Crystal & Symmetry & System & Theory & Remark & Highest phonon wavenumber at q = 0 (without LO–TO splitting) [cm⁻¹] & measured \\
\hline
hexagonal intermetallic SrAg3Ga2 & P6/mmm, No. 191 & - & HSE06 & without LO-TO splitting & 179 & - \\
Cu3Co & Pmmm & - & SevenNet-0 (machine-learned potential) & without LO-TO splitting & 234 & - \\
TiFe2Pb & Fm-3m & - & LDA & without LO-TO splitting & 255 & - \\
orthorhombic nickel monogermanide & Pnma, No. 62 & - & HSE06 & without LO-TO splitting & 277 & - \\
tetragonal MgAg2SiSe4 & I-42m, No. 121 & - & PBEsol & without LO-TO splitting & 406 & - \\
tetragonal yttrium bismuth oxide Y2BiO2 & I4/mmm, No. 139 & +4.5% uniaxial strain along [100], other dimensions held & r2SCAN & without LO-TO splitting & 512 & - \\
monoclinic strontium zinc fluoride SrZn2F6 & C2/m, No. 12 & +2.4% biaxial strain in the (001) plane & PBEsol & without LO-TO splitting & 461 & - \\
monoclinic Ag3NbS2Te2 & C2, No. 5 & - & PET-OMat-S (machine-learned potential) & without LO-TO splitting & 385 & - \\
Rb2InBiI6 & R3 & at 1 GPa & r2SCAN & without LO-TO splitting & 117 & - \\
tetragonal intermetallic Ta2Au & P4/nmm, No. 129 & - & PBEsol & without LO-TO splitting & 184 & - \\
tetradymite-type Bi2Te2Se & R-3m & +1.8% shear strain between [11-20] and [1-100] & rev-vdW-DF2 & without LO-TO splitting & 145 & unstrained Bi2Te2Se (R-3m): highest zone-centre phonon = 154.7 cm⁻¹ (4 K, Raman scattering) \\
Hf2GaN & P63/mmc & +1.5% uniaxial strain along [1-100] & r2SCAN & without LO-TO splitting & 536 & - \\